Simulation summary

At the r2SCAN level, NiPt5Sb (space group P4/mmm) shows a number of electrons in occupied 3d states per Ni atom of 8.6, a nickel 3d band centre (filled states only, Fermi level at zero) of -2.39 eV, a number of electrons in occupied 5d states per Pt atom of 9.0, a platinum 5d band centre (filled states only, Fermi level at zero) of -3.31 eV, a number of electrons in occupied 5s states per Sb atom of 1.6 and an antimony 5s band centre (filled states only, Fermi level at zero) of -10.45 eV.
According to r2SCAN+rVV10, C10H12Cl2CuN4O2 (space group P-1) has a single-crystal elastic constant C24 of 0.5 GPa, a single-crystal elastic constant C25 of 0.4 GPa, a single-crystal elastic constant C26 of 1.7 GPa, a single-crystal elastic constant C34 of -10.4 GPa, a single-crystal elastic constant C35 of 0.8 GPa and a single-crystal elastic constant C36 of 0.4 GPa.
At the r2SCAN+rVV10 level, C26H46Si2 (space group P-1) shows an electron effective mass along a direction 19° from [1−11] of 2.6 m_e, an electron effective mass along a direction 12° from [011] of 9.2 m_e and an electron effective mass at 22° from the normal to the bc plane of 12 m_e.
At the r2SCAN level, Ca8Mg2Zn (space group C2/m) shows a Bader volume averaged over Ca sites of 21.4 Å3, a Bader volume averaged over Mg sites of 74.1 Å3 and a Bader volume averaged over Zn sites of 69.1 Å3.
At the r2SCAN level, YbReN3 (space group C2/c) shows a minimum rhenium–nitrogen bond distance d_min of 1.75 Å and a minimum ytterbium–nitrogen bond distance d_min of 2.27 Å.
At the r2SCAN level, CuAgZnAl (space group P4mm) shows an interband contribution to ε_2 at 0.5 eV of 42, an interband contribution to ε_2 at 0.75 eV of 33, an interband contribution to ε_2 at 1 eV of 12, an interband contribution to ε_2 at 1.25 eV of 17, an interband contribution to ε_2 at 1.5 eV of 27 and an interband contribution to ε_2 at 2 eV of 26.
According to r2SCAN+rVV10, C21H16FN (space group P-1) has a Bader volume averaged over C sites of 10.8 Å3, a Bader volume averaged over H sites of 6.6 Å3, a Bader volume averaged over N sites of 10.6 Å3 and a Bader volume averaged over F sites of 15.4 Å3.
At the r2SCAN level, TiTa2V2B6 (space group Cmmm) shows a number of electrons in occupied 3d states per Ti atom of 2.9, a titanium 3d band centre (filled states only, Fermi level at zero) of -3.33 eV, a number of electrons in occupied 5d states per Ta atom of 4.0, a tantalum 5d band centre (filled states only, Fermi level at zero) of -3.54 eV, a number of electrons in occupied 3d states per V atom of 3.9 and a vanadium 3d band centre (filled states only, Fermi level at zero) of -2.42 eV.
At the r2SCAN level, Na3LaTi2Nb2O12 (space group C2) shows a number of electrons in occupied 5d states per La atom of 1.1, an occupied La 5d band center relative to the valence band maximum of -2.83 eV, a number of electrons in occupied 4f states per La atom of 0.2, an occupied La 4f band center relative to the valence band maximum of -1.73 eV, a number of electrons in occupied 3d states per Ti atom of 2.0 and an occupied Ti 3d band center relative to the valence band maximum of -3.17 eV.
At the r2SCAN+rVV10 level, C10H7Br5O (space group P-1) shows an average volume per atom of 14.1 Å3/atom. As measured, it has a volume of 14.61 Å³/atom (293 K, diffraction).
According to r2SCAN+rVV10, C12H14N2NiO4 (space group C2/c) has an average volume per atom of 9.3 Å3/atom.
At the HSE06 level, Ca2ZnMoN4 (space group Pmn21) shows a calculated E_g (direct) of 3.44 eV and a calculated band gap with SOC of 3.34 eV.
At the r2SCAN level, CuZn2MnSe4 (space group I-42m) shows a DOS at E_F of 0.34 per eV per atom.
According to r2SCAN+rVV10, K3Dy2TmSe6 (space group C2/m) has an effective mass of electrons of 0.51 m_e.
According to r2SCAN, Mn2CrSe4 (space group P-1) has a modulus of elasticity in shear of 32.7 GPa, an E of 82.5 GPa, a Poisson's ratio of 0.26, a crystal density of 5.61 g/cm^3, an incompressibility K of 54.3 GPa and a universal elastic anisotropy (A_U) of 0.63.
At the r2SCAN level, CdIrAsO6 (space group P-31c) shows an avg. spin mag. moment per Ir (own + induced) of 1.94 Bohr magnetons.
According to r2SCAN, Mg2NiPd9 (space group P4/mmm) has a plasma frequency of 4.42 eV, a √⟨v_F²⟩ of 3.41 ×10⁵ m/s, a ρ_0λ product of 11.2 ×10⁻¹⁶ Ω m², a lowest free-carrier plasma energy of 4.13 eV, a maximum plasma frequency of 4.56 eV and a ρλ along the most favorable axis of 10.5 ×10⁻¹⁶ Ω m².
At the r2SCAN+U shifted to the HSE06 gap level, CsAgNiF5 (space group Imma) shows a calculated absorption edge offset above E_g of 0.18 eV, a direct absorption onset at α = 10 μm⁻¹ of 2.56 eV, an α at 589 nm (direct transitions only) of 0.53 per μm and a limiting efficiency of a 0.5-micrometre-thick solar cell based on the direct absorption spectrum of 17.9 %.
According to r2SCAN+rVV10, LiPuBr5 (space group C2/c) has an energy above the convex hull of 71 meV atom⁻¹, a cohesive energy of 3.38 eV atom⁻¹, a crystal density of 4.63 g/cm^3 and a ΔH_f (incl. SOC) of -1.572 eV atom⁻¹.
According to r2SCAN, Y4NiIr3 (space group Pmmm) has an E_f of -0.74 eV atom⁻¹.
At the r2SCAN+rVV10 level, Ba2Ca2P2Se (space group I4/mmm) shows an electron effective mass in the ab plane of 0.27 m_e and a m_e*[001] of 1.6 m_e.
According to r2SCAN shifted to the HSE06 gap, LiIO3 (lithium iodate) (space group P42/n) has a direct absorption onset at α = 1 μm⁻¹ of 5.32 eV, a calculated absorption edge offset above E_g of 0.12 eV, a direct absorption onset at α = 10 μm⁻¹ of 5.49 eV, an α at 589 nm (direct transitions only) of 0.00 per μm and a limiting efficiency of a 0.5-micrometre-thick solar cell based on the direct absorption spectrum of 0.0 %.
At the r2SCAN level, Y6NbO12 (space group R-3) shows a bulk-to-shear modulus ratio of 2.09, a longitudinal wave velocity of 7.08 km/s, a transverse speed of sound of 3.83 km/s, an average sound speed v_avg of 4.27 km/s, a Debye temperature θ_D of 534 K and a minimum lattice thermal conductivity κ_min of 1.4 W/m·K.
At the r2SCAN+rVV10 level, C3H6BiN9O (space group P21/c) shows a density of states effective mass of holes of 4.6 m_e, a N_v at 300 K of 2.5e+20 per cm³ and an E(VB) − E(VB−1) of 0.04 eV.